| Compound | Symmetry | System | measured | Theory | Theoretical band gap [eV] |
|---|---|---|---|---|---|
| InAl2Sb3 | P3m1 | - | - | hybrid DFT (HSE06) | 1.1 |
| In2VPO8 | Amm2 | +2.4% biaxial strain in the (001) plane | - | HSEsol | 4.4 |
| BaHgGeSe4 | Ama2 | - | band gap = 2.49 eV (orthorhombic) | DFT (PBE) | 1.4 |
| BiTeCl | P63mc | - | band gap = 0.77 eV (an absorption edge that doping may raise slightly, at 5 K, by infrared transmission, on thin flakes) | r²SCAN+D3(BJ) | 1.5 |
| ordered Cs0.5K0.5SnCl3 | P4/mmm | - | - | PBEsol+D3(BJ) | 0.5 |
| ordered Ge0.5Si0.5O2 | P321 | - | - | HSE06@PBE | 5.9 |
| Ga2S2Te | I41md | - | - | HSE06@PBE | 3.0 |
| Ti6GaAs | P-6m2 | ε_biax = -2% in the (0001) plane | - | RPBE | 0.0 |
| AuBi2Sb2 | Aea2 | in the AuSn2Sb2 lattice | - | DFT (PBEsol) | 0.0 |
| WZ InP | - | uniaxial strain ε = +1% along [0001] | InP (P63mc): band gap = 1.42 eV (nanostructure, 300 K, photoluminescence) | GW (G0W0 from PBE) | 1.1 |
| MgO | Fm-3m | -1.6% biaxial strain in the (001) plane | unstrained MgO (magnesia, Fm-3m): band gap = 7.8 eV | HSE06@PBE | 6.4 |
| ordered Ge0.9Si0.1 | I-4m2 | ε_biax = +1.2% in the (001) plane | - | DFT (r2SCAN) | 0.4 |
| Pt3Ge5S3Se5 | - | atomically thin sheet | - | optB88-vdW | 0.0 |
| K4SbTaO6 | P3 | - | - | HSEsol | 4.1 |
| MoSSe | P-6m2 | +1.5% biaxial strain in the (0001) plane, other dimensions held | MoSSe (Janus 1H monolayer, P3m1): optical gap = 1.75 eV (monolayer, 77 K, photoluminescence) | B3LYP | 1.3 |
| ordered BaZr0.5Ti0.5O3 | Fm-3m | 10 GPa | BaZr0.5Ti0.5O3 (alloy, Pm-3m) at ambient pressure: band gap = 3.3 eV (diffuse reflectance) | DFT (r2SCAN) | 3.0 |